[PBEsol+DMFT] AlNb2C (R-3m): largest paramagnetic-state d-shell local moment at long times = 0.095 μB, maximum short-time (τ = 0) d-shell moment = 1.697 μB, quasiparticle mass renormalisation = 1.083
[DFT-LDA] SnMgCd (P4/nmm), keeping the CdMnSn lattice: density of states within about 0.4 eV of the Fermi energy = 0.350 states/eV per atom
[PET-OMat-S (machine-learned potential)] Cd2GeSiN4 (I-4): Voigt–Reuss–Hill shear modulus = 77.01 GPa, Young's modulus (Voigt–Reuss–Hill average) = 198.1 GPa, c11 = 244.9 GPa, c12 = 110.3 GPa, c13 = 126.6 GPa, c33 = 182.1 GPa
[GGA-PBEsol] Mo8W (I4/mmm), (100)-plane biaxial strain: +2.4% (remark: without LO-TO splitting): maximum zone-center phonon frequency (no LO-TO splitting) = 254 cm-1
[HSE] FeMn2Si (F-43m) (remark: not the ground state): magnetic moment per atom = 2.74 μ_B/atom
[r²SCAN] Ag3Zn3Pt2La4 (Fmm2): E_f = -0.63 eV/atom
[r²SCAN] ordered Sn0.75Ge0.25O2 (P-4m2), (110)-plane biaxial strain: -1%: out-of-plane strain normal to (110) = 1.131 %
[GGA-PBEsol] TlPF4 (C2): mean atomic volume = 18.3 Å³ per atom
[HSE] ordered Sc3Al0.5Ga0.5Si2 (C2/m), ε_biax = +1.6% in the (001) plane, all other strains zero: density of states within about 0.4 eV of the Fermi energy = 0.416 states/eV per atom, energy relative to the unstrained structure = 7.576 meV per atom, average in-plane normal stress (+ tensile, − compressive) = 3.894 GPa
[HSE] TaLuAs2 (P63/mmc): density of states within about 0.2 eV of the Fermi energy = 0.053 states/eV per atom, Voigt–Reuss–Hill shear modulus = 74.48 GPa, Young's modulus (Voigt–Reuss–Hill average) = 186.8 GPa, c11 = 208.5 GPa, c12 = 85.13 GPa, c13 = 85.04 GPa
[GGA-PBEsol] CsAlS2 (C2/c) (remark: without LO-TO splitting): maximum zone-center phonon frequency (no LO-TO splitting) = 518 cm-1
[DD-RSH-CAM+SOC] C-type lutetium disilicate, (100)-plane biaxial strain: +3%: calculated E_gap = 8.58 eV [experiment: unstrained Lu2Si2O7 (C2/m): optical gap = 7.15 eV (10 K, exciton peak in synchrotron VUV luminescence excitation)]
[vdW-DF-C09] PtHf2S3Se3 (P3m1): average electron effective mass = 0.44 m_0
[WC] strontium triarsenide (C2/m): density of states within about 0.2 eV of the Fermi energy = 0.112 states/eV per atom
[vdW-DF-cx] IrO2 (P42/mnm), +2% uniaxial strain along [100]: mean atomic volume = 10.6 Å³ per atom [experiment: unstrained IrO2 (P42/mnm): volume = 10.68 Å³/atom (diffraction)]
[TASK] SnMgPb2S4 (P2/m): calculated E_gap = 0.46 eV
[r²SCAN] potassium fluoroselenite (P21/m), +0.8% uniaxial deformation along [100]: mean atomic volume = 18.4 Å³ per atom
[PBEsol+SOC] FeVSb (P63/mmc) (remark: doubtful): highest spin magnetic moment among all atomic sites = 0.324 μB
[r²SCAN+D3(BJ)] ordered Hf0.5Ti0.5NBr (P2/m): E_f = -1.83 eV/atom
[r²SCAN+rVV10] NiTiSi4 (C2/m): mean atomic volume = 14.5 Å³ per atom
[HSE06+D3] TiP2O6F2 (P-3m1), ε_biax = +1.5% in the (0001) plane, all other strains zero: minimum optical phonon frequency ω_min at the Γ point (imaginary modes negative) = 59.07 cm-1
[MS1] LiLaOSe (P4/nmm): average electron effective mass = 0.53 m_0
[r²SCAN] ordered Nb2CSi0.5Sn0.5 (P-6m2): density of states within about 0.2 eV of the Fermi energy = 0.469 states/eV per atom
[PET-OMAD-S (machine-learned potential)] Ga3In4Sb7 (R3m): Voigt–Reuss–Hill shear modulus = 22.41 GPa, Young's modulus (Voigt–Reuss–Hill average) = 57.53 GPa, c11 = 77.80 GPa, c12 = 28.71 GPa, c13 = 25.52 GPa, c33 = 84.39 GPa
[r²SCAN+rVV10] Cd4BeS5 (I-4m2): mean atomic volume = 22.6 Å³ per atom
[evGW@r²SCAN] ordered Sn0.5Ge0.5O2 (Cmmm), (001)-plane biaxial strain: -1.5%: calculated lowest direct band-gap energy E_dir = 3.955 eV
[HSE] ZnTe (P6422), -2.4% uniaxial strain along [1-100]: calculated E_gap = 1.48 eV [experiment: unstrained ZnTe (F-43m): band gap = 2.26 eV (298 K)]
[GGA-PBEsol] Tl2HSCl (P4mm): minimum optical phonon frequency ω_min at the Γ point (imaginary modes negative) = -260.2 cm-1
[GGA-PBEsol] lanthanum orthovanadate (I41/a), input structure in space group I41/a: bulk modulus K = 136 GPa [experiment: LaVO4 (P21/c): bulk modulus = 106 GPa (equation of state)]
[r²SCAN] Sc3Y2N5 (R3m): minimum optical phonon frequency ω_min at the Γ point (imaginary modes negative) = 46.99 cm-1, ε∞ (isotropic average) = 6.083, static refractive index n(0) averaged over directions = 2.466, optical birefringence (extraordinary minus ordinary) = -0.016
[GGA-PBEsol] ordered K0.5Rb0.5BiS2 (C2): orientationally averaged effective hole mass (harmonic average) = 2.552 m_0, Voigt–Reuss–Hill shear modulus = 10.09 GPa, Young's modulus (Voigt–Reuss–Hill average) = 25.34 GPa, ν_VRH = 0.256, longitudinal wave velocity of the polycrystalline aggregate = 2.595 km s⁻¹
[TM] CuPt2 (I4/mmm): mean atomic volume = 13.8 Å³ per atom